DFT results

Q: What does MS2 give for Zn3MoO6 (space group R3, No. 146) (remark: doubtful: it includes the strain energy of another functional's geometry)?
A: The heat of formation is -1.54 eV per atom.

Task: estimate the DFT (LDA) result for Ti2WRh3 (space group P4/mmm, No. 123) (remark: doubtful: it includes the strain energy of another functional's geometry).
Answer: heat of formation -0.52 eV per atom

Task: estimate the DFT-HSE06 result for CoPt2Ni (space group P2/m).
Answer: heat of formation -0.40 eV per atom

Task: estimate the r2SCAN+D3(BJ) result for BaAg2SnS4 (space group I222).
Answer: heat of formation -0.99 eV per atom

Task: estimate the DFT-HSE06 result for In3Ni2 (space group Immm, No. 71).
Answer: heat of formation -0.03 eV per atom
Measurements on In3Ni2 (P-3m1) find a formation enthalpy of -104 kJ/mol (at 298 K).

Q: What does AM05 give for CaPd3B (space group P4mm, No. 99)?
A: The heat of formation is -0.54 eV per atom.

Q: What does DFT (LDA) give for SrCaPb2TeS3 (space group Pm, No. 6) (remark: doubtful: it includes the strain energy of another functional's geometry)?
A: The heat of formation is -1.27 eV per atom.

Q: What does DFT-PBEsol give for Na3SeO4H (space group P-43m, No. 215)?
A: The heat of formation is -1.13 eV per atom.

Q: What does DFT-PBEsol give for L21 CeAu2In?
A: The heat of formation is -0.63 eV per atom.

Q: What does MACE-MPA-0 (machine-learned potential) give for PtSn (space group Pnma, No. 62)?
A: The heat of formation is -0.53 eV per atom.
When PtSn (P63/mmc) is measured, the formation enthalpy is -117 kJ/mol (give or take 0.022, at 298 K, by direct calorimetry).

Q: What does r2SCAN+D3(BJ)-ATM give for anatase-type tin(IV) oxide (space group I41/amd, No. 141)?
A: The heat of formation is -1.82 eV per atom.
When SnO2 (tetragonal, P42/mnm) is measured, the formation enthalpy is -580.7 kJ/mol (298 K).

Task: estimate the DFT-r2SCAN result for Ga3AlP3N (space group Pmm2, No. 25).
Answer: heat of formation -0.54 eV per atom

Q: What does BEEF-vdW give for Ba2Ca2GaSn (space group P-1)?
A: The heat of formation is -0.37 eV per atom.

Task: estimate the AM05 result for Y2Sc2Si2N (space group I4/mmm) (remark: doubtful: it includes the strain energy of another functional's geometry).
Answer: heat of formation -1.15 eV per atom

Task: estimate the r2SCAN+SOC result for Li2ZnSnS3Se (space group P1) (remark: doubtful: it includes the strain energy of another functional's geometry).
Answer: heat of formation -1.04 eV per atom

Task: estimate the MACE-MPA-0 (machine-learned potential) result for CuNiCo4 (space group F-43m).
Answer: heat of formation 0.28 eV per atom

Q: What does rVV10 give for ZrPt2Se4Te2 (space group P-3m1, No. 164)?
A: The heat of formation is -0.65 eV per atom.

Q: What does DFT-PBEsol give for ZrNiSi (space group P-62m, No. 189)?
A: The heat of formation is -0.91 eV per atom.

Task: estimate the optB86b-vdW result for Al6BSb7 (space group R3m) (remark: doubtful: it includes the strain energy of another functional's geometry).
Answer: heat of formation 0.00 eV per atom

Q: What does DFT-r2SCAN give for GaNbO4 (space group C2/m)?
A: The heat of formation is -2.61 eV per atom.

Task: estimate the DFT-r2SCAN result for YSc3Al4Sn4 (space group Cm, No. 8).
Answer: heat of formation -0.46 eV per atom

Task: estimate the DFT-r2SCAN result for Y2LaGaN (space group P4/mmm, No. 123).
Answer: heat of formation -1.04 eV per atom

Q: What does MACE-MPA-0+D3(BJ) (machine-learned potential) give for BaMgN12 (space group F222, No. 22)?
A: The heat of formation is -0.14 eV per atom.

Q: What does DFT-r2SCAN give for RbSnP (space group R3m)?
A: The heat of formation is -0.40 eV per atom.

Task: estimate the optB86b-vdW result for Fr2Na3I2Cl3 (space group Cm, No. 8) (remark: doubtful: it includes the strain energy of another functional's geometry).
Answer: heat of formation -1.84 eV per atom

Task: estimate the SevenNet-0 (machine-learned potential) result for Pb4SbBiO (space group I4mm, No. 107) (remark: doubtful: it relaxed to a cell whose proportions differ from the given one's by over 8%).
Answer: heat of formation -0.23 eV per atom

Q: What does DFT-HSE06 give for Zr3SiSe (space group Cmcm, No. 63)?
A: The heat of formation is -0.98 eV per atom.

Task: estimate the PET-OMAD-S (machine-learned potential) result for Ti2Nb2CN3 (space group P4mm, No. 99).
Answer: heat of formation -1.41 eV per atom

Task: estimate the DFT-PBEsol result for Pd6Te3Se (space group R3, No. 146).
Answer: heat of formation -0.36 eV per atom

Q: What does BEEF-vdW give for Y4S4TeSe (space group C2/m, No. 12)?
A: The heat of formation is -2.02 eV per atom.

Task: estimate the PBEsol+D3(BJ) result for LiAuO2 (space group C2/m, No. 12).
Answer: heat of formation -0.90 eV per atom

Q: What does optPBE-vdW give for Ga4P3As (space group Amm2)?
A: The heat of formation is -0.40 eV per atom.